| Compound | Symmetry | Method | Result | measured |
|---|---|---|---|---|
| InCuTeS | I2₁2₁2₁ | DFT-HSE06 | calculated direct band gap 0.78 eV | - |
| MgSrBaSb₂ | Cmc2₁ | r2SCAN+rVV10 | calculated direct band gap 1.05 eV | - |
| orthorhombic Ti₂La₂O₇ | Cmc2₁ | DFT-HSE06 | calculated direct band gap 4.71 eV; calculated fundamental gap including spin–orbit effects 4.54 eV; ρ 5.80 g/cm³; energy above the convex hull of competing phases 8 meV/atom | Ti2La2O7 (P21): optical gap = 4.0 eV, density = 5.6 g/cm³ |
| TiGeO4 | P-421m | DFT-HSE06 | calculated direct band gap 3.30 eV; calculated fundamental gap including spin–orbit effects 3.30 eV; ρ 5.21 g/cm³; energy above the convex hull of competing phases 57 meV/atom | - |
| SrN₂O₆ | Pa3̄ | DFT-HSE06 | calculated direct band gap 5.88 eV | - |
| ZnBaO₂ | P3₁21 | DFT-HSE06 | calculated direct band gap 3.96 eV | - |
| ordered Mg₀.₄Cd₀.₆Se | Cmc2₁ | DFT-r2SCAN | calculated direct band gap 1.96 eV | - |
| In2Te5 | C2/c | HSE06+D3 | calculated direct band gap 1.31 eV; ρ 6.42 g/cm³; energy above the convex hull of competing phases -2 meV/atom | - |
| IrAsS | Pca2₁ | DFT-r2SCAN | calculated direct band gap 2.41 eV | - |
| CrTaO4 | I41md | DFT-HSE06 | calculated direct band gap 3.78 eV | CrTaO4 (alloy, P42/mnm): band gap = 2.82 eV (UV-vis diffuse reflectance) |
| WIn₂O₆ | P4₂/mnm | DFT-HSE06 | calculated direct band gap 3.12 eV; calculated fundamental gap including spin–orbit effects 3.11 eV; ρ 7.66 g/cm³; energy above the convex hull of competing phases 56 meV/atom | - |
| ZnLi₂F₄ | C2/m | DFT-HSE06 | calculated direct band gap 7.68 eV | - |
| AuAsS | Pca2₁ | HSE06+D3 | calculated direct band gap 1.04 eV; ρ 8.14 g/cm³; energy above the convex hull of competing phases 58 meV/atom | - |
| Te₂SO₇ | Pmn2₁ | DFT-HSE06 | calculated direct band gap 5.03 eV | - |
| Sc2Ti2O7 | C2/m | DFT-HSE06 | calculated direct band gap 5.58 eV | - |
| Cu3PS4 | Pmn21 | DFT-HSE06 | calculated direct band gap 2.52 eV; ρ 4.13 g/cm³; energy above the convex hull of competing phases -92 meV/atom | - |
| Ag2ZnSiTe4 | I-42m | DFT-HSE06 | calculated direct band gap 0.96 eV | - |
| cubic double perovskite TaScBa₂O₆ | - | DFT-HSE06 | calculated direct band gap 4.68 eV; calculated fundamental gap including spin–orbit effects 4.61 eV | band gap = 4.66 eV (powder, diffuse reflectance) |
| GaCdAsS | R3m | DFT-HSE06 | calculated direct band gap 1.47 eV | - |
| ThTi2O6 | C2/c | DFT-r2SCAN | calculated direct band gap 3.79 eV | - |
| In₄Te₃ | Pnnm | DFT-HSE06 | calculated direct band gap 0.48 eV | band gap = 0.46 eV |
| tetragonal AlNaH₄ | - | DFT-HSE06 | calculated direct band gap 5.97 eV | - |
| ilmenite-type SnMnO₃ | - | r2SCAN+U | calculated direct band gap 1.62 eV | - |
| MgSnAsP | I212121 | DFT-HSE06 | calculated direct band gap 1.68 eV; ρ 3.94 g/cm³; energy above the convex hull of competing phases 4 meV/atom | - |